Simulation summary

We ran PET-OMat-S (machine-learned potential) on ordered SnS$_{0.5}$Se$_{0.5}$ [R$\bar{3}$m] (keeping the Pb$_{2}$SSe lattice) and found that its frequency of the lowest Γ-point optical mode (negative values denote imaginary frequencies) is -81.04 cm-1.
When GaN$_{6}$Sc$_{5}$ [P$\bar{6}$m2] is calculated with PET-OMat-S (machine-learned potential), the atomic volume is 13.3 A^3/atom.
When GeSi4C5 [P3m1] (+1% biaxial strain in the (0001) plane) is calculated with PET-MAD-S 1.6+D3(BJ) (machine-learned potential), the E$_{strain}$ is 3.630 meV atom⁻¹ and the mean in-plane stress σ$_{∥}$ (positive = tensile) is 5.389 GPa.
When Sb3As5O12 [P1] is calculated with SevenNet-0+D3(BJ) (machine-learned potential), the E$_{f}$ is -1.29 eV atom⁻¹.
When F$_{6}$HgRb$_{2}$W [Fm$\bar{3}$m] is calculated with SevenNet-l3i5 (machine-learned potential), the frequency of the lowest Γ-point optical mode (negative values denote imaginary frequencies) is -87.00 cm-1.
We ran GGA-PBEsol on Co$_{2}$Pt$_{2}$RuSi$_{10}$ [I4mm] (12 GPa) and found that its unit cell dimension a is 3.746 Å, its c lattice constant is 28.72 Å, its crystallographic density D$_{x}$ is 7.336 g/cm^3, its average distance from each atom to its closest neighbor is 2.324 Å and its ⟨d$_{NN}$⟩ (Pt site, 8-fold coordination) is 2.442 Å.
We ran GGA-PBEsol on MnO$_{2}$Zn [P3m1] (+1.6% [1$\bar{1}$00] uniaxial strain, lateral dimensions fixed) (remark: not the ground state) and found that its average distance from each atom to its closest neighbor is 2.015 Å, its shortest bond length from O to its first coordination sphere is 1.994 Å and its longest O–neighbour distance in the first coordination sphere is 2.058 Å.
We ran r2SCAN+SOC on NZr [P6$_{3}$/mmc] (remark: doubtful) and found that its mean density of states in a window of roughly ±0.2 eV centred on E$_{F}$ is 0.289 states/eV per atom and its ⟨v$_{F}$⟩ is 5.862 10⁵ m/s.
In experiments on Pt3V (Pm-3m), the saturation moment per atom is 0.0253 μB (Cu3Au type, atomically ordered). We ran LDA on Cu3Au-type Pt$_{3}$V and found that its net magnetization is 0.31 μB per atom.
When O$_{8}$TiV$_{3}$ [Pmmm] is calculated with HSE, the net magnetization is 0.25 μB per atom.
We ran GGA-PBEsol on NaSi [C2/c] (+2.4% biaxial strain in the (001) plane) and found that its electron effective mass m* is 0.28 m₀.
We ran GGA-PBEsol on BaSrHf2O6 [P4/mmm] and found that its electron effective mass m* is 0.48 m₀.
When As$_{4}$Ga$_{5}$InP$_{2}$ [R3] is calculated with MACE-MPA-0 (machine-learned potential) (remark: without LO-TO splitting), the maximum zone-center phonon frequency (no LO-TO splitting) is 318 cm-1.
We ran MACE-MPA-0+D3(BJ) (machine-learned potential) on ordered ZrGe$_{0.5}$Si$_{0.5}$O$_{4}$ [I$\bar{4}$] (+1.2% strain applied along the [110] axis) and found that its E$_{strain}$ is 1.260 meV atom⁻¹ and its axial stress under uniaxial loading (tensile positive) is 3.215 GPa.
We ran HSE on an ultrathin sheet of B$_{2}$InN$_{3}$ (uniaxial ΔL/L$_{0}$ = +1.5% along the in-plane direction orthogonal to a shortest lattice vector) and found that its calculated E$_{gap}$ is 4.34 eV.
When C$_{2}$HfTa [P4/mmm] is calculated with GGA-PBEsol, the E$_{f}$ is -0.87 eV atom⁻¹.
Measurements on unstrained PtS (P42/mmc) find a volume of 18.36 Å³/atom (diffraction). We ran GGA-PBEsol on cooperite (PtS) (-1% (001) biaxial strain) and found that its atomic volume is 18.1 A^3/atom.
We ran GGA-PBE on Ba$_{2}$MnO$_{6}$Ti [Fm$\bar{3}$m] (remark: not the ground state) and found that its highest spin moment of any atom is 2.472 Bohr magnetons.
We ran GGA-PBEsol on GaSb [Pm$\bar{3}$m] and found that its atomic volume is 22.2 A^3/atom.
When ordered NiSi$_{0.75}$Ge$_{0.25}$ [Pm] (-1.5% (010) biaxial strain) is calculated with RPBE, the mean density of states in a window of roughly ±0.2 eV centred on E$_{F}$ is 0.275 states/eV per atom.
When CuK$_{5}$Se$_{3}$ [P$\bar{6}$2m] is calculated with GGA-PBEsol, the atomic volume is 34.6 A^3/atom.
When Ga$_{2}$N$_{5}$Sc$_{2}$Y [R3m] (keeping the YSc$_{2}$In$_{2}$N$_{5}$ lattice) is calculated with LDA, the electron effective mass m* is 0.47 m₀.
We ran GGA-PBE on ordered CdSn$_{0.5}$Ge$_{0.5}$O$_{3}$ [R3] (+1% (0001) biaxial strain) and found that its unit cell dimension a is 5.538 Å, its c lattice constant is 13.54 Å, its crystallographic density D$_{x}$ is 7.093 g/cm^3, its average distance from each atom to its closest neighbor is 2.023 Å, its shortest bond length from Ge to its first coordination sphere is 1.933 Å and its longest Ge–neighbour distance in the first coordination sphere is 1.976 Å.
When an ultrathin sheet of O$_{4}$Sn$_{3}$Zn (isotropic in-plane strain of +4.5%) is calculated with HSE06@PBE (remark: doubtful), the E$_{vac}$ − E$_{VBM}$ is 5.81 eV.
When Co$_{12}$Mo$_{3}$Ta [R$\bar{3}$m] is calculated with LDA (VWN), the mean density of states in a window of roughly ±0.4 eV centred on E$_{F}$ is 0.904 states/eV per atom.
We ran GGA-PBEsol on MgN$_{2}$Si [P3m1] (keeping the MgGeN$_{2}$ lattice) and found that its frequency of the lowest Γ-point optical mode (negative values denote imaginary frequencies) is 215.3 cm-1.
We ran GGA-PBE on NiO [P4$_{2}$/mmc] (+1% strain applied along the [100] axis) and found that its frequency of the lowest Γ-point optical mode (negative values denote imaginary frequencies) is 207.6 cm-1.
When zinc-blende AlP [F-43m] (-2.4% biaxial strain in the (110) plane) is calculated with GGA-PBE, the E$_{strain}$ is 13.24 meV atom⁻¹ and the mean in-plane stress σ$_{∥}$ (positive = tensile) is -4.226 GPa.
Measurements on unstrained InN (wurtzite, P63mc) find a band gap of 0.7 eV (298 K, approximate). We ran LDA on rock-salt InN [Fm$\bar{3}$m] (keeping the ScN lattice) and found that its calculated minimum direct energy gap is 2.159 eV.
When BiSb$_{3}$Te$_{6}$ [R3m] (-2.4% strain applied along the [1$\bar{1}$00] axis) is calculated with PBE+D3(BJ), the E$_{strain}$ is 2.961 meV atom⁻¹ and the axial stress under uniaxial loading (tensile positive) is -1.215 GPa.
We ran r²SCAN on ordered CuSn$_{0.5}$Ge$_{0.5}$O$_{3}$ [R3] and found that its N(E$_{F}$) is 0.640 states/eV per atom, its spin polarisation in the vicinity of the Fermi level is -100 % and its highest spin moment of any atom is 0.714 Bohr magnetons.
When Au$_{8}$O$_{3}$S [P$\bar{4}$2m] ((001) plane strained biaxially by +1.6%, remaining dimensions unchanged) is calculated with HSE06@PBE, the calculated E$_{gap}$ is 1.37 eV.